DFT results

Crystal	Space group	System	Theory	Remark	Result	experiment
zinc aluminum sulfide	-	sheet	PBE	-	lattice constant a 3.684 angstrom; nearest-neighbor distance averaged over all atoms 2.281 angstrom; geometric thickness (center to center of the outermost atoms) 9.197 angstrom	-
NbWS4	-	sheet, isotropic in-plane strain of +0.8%	MACE-MPA-0 (machine-learned potential)	-	strain-induced change in total energy 1.675 meV per atom; avg. in-plane σ2D (tension > 0) 1.059 N/m	-
tetragonal BeCaO2	I-42d	-	PBEsol	-	mass density 3.346 g/cc; nearest-neighbor distance averaged over all atoms 1.827 angstrom; lattice constant a 5.020 angstrom; unit cell dimension c 6.387 angstrom; ⟨d⟩ from the Ca site to its 4 NNs 2.298 angstrom	-
tetragonal lead(II) titanate	-	-	PET-OMat-S+D3(BJ) (machine-learned potential)	-	volume per atom 12.9 Å³ per atom	volume = 12.67 Å³/atom (158 K, diffraction)
CuPt-type InGaAs2	-	(0001) biaxial strain, ε = -1%	PBEsol	-	strain-induced change in total energy 2.369 meV per atom; ⟨σ∥⟩ (tension positive) -1.368 GPa	-
monoclinic zinc pyroarsenate	C2/m	-	HSE06@PBE	-	calculated Eg^dir 4.446 eV	-
hexagonal close-packed titanium	-	-	GFN1-xTB (tight binding)	-	arithmetic mean of the Voigt and Reuss shear moduli 56.00 GPa; VRH Young's modulus 150.0 GPa; energy relative to fcc 13.11 meV per atom	shear modulus = 44.8 GPa (polycrystal, 298 K), Young's modulus = 110 GPa (approximate)
tetragonal Ga2Ir	P4/mmm	-	SevenNet-l3i5 (machine-learned potential)	without LO-TO splitting	maximum zone-center phonon frequency (no LO-TO splitting) 269 cm-1	-
monoclinic Rb2AgSbO4	P21/m	-	PBEsol	-	mass density 4.674 g/cc; nearest-neighbor distance averaged over all atoms 2.152 angstrom; lattice constant a 6.331 angstrom; b-axis lattice constant 6.059 angstrom; unit cell dimension c 8.621 angstrom; lattice angle β of the conventional cell 93.48 °	-
orthorhombic NiMn	Amm2	at 5 GPa	PBEsol	-	lattice constant a 3.982 angstrom; b-axis lattice constant 2.480 angstrom; unit cell dimension c 4.235 angstrom; mass density 9.024 g/cc; nearest-neighbor distance averaged over all atoms 2.445 angstrom; shortest Mn–neighbor distance in the first coordination shell 2.445 angstrom	-
cubic LaPb3	Pm-3m	-	SCAN	-	density of electronic states g(E) within roughly 0.4 eV on either side of the Fermi level 0.539 states/eV per atom	-
hexagonal WTaSe4	P-6m2	-	rev-vdW-DF2	-	mass density 8.829 g/cc; nearest-neighbor distance averaged over all atoms 2.575 angstrom; lattice constant a 3.376 angstrom; unit cell dimension c 12.97 angstrom; ⟨d⟩ from the Ta site to its 6 NNs 2.591 angstrom	W0.50Ta0.50Se2 (alloy, CdCl2 type, R-3m): density = 8.999 g/cm³ (powder, X-ray density)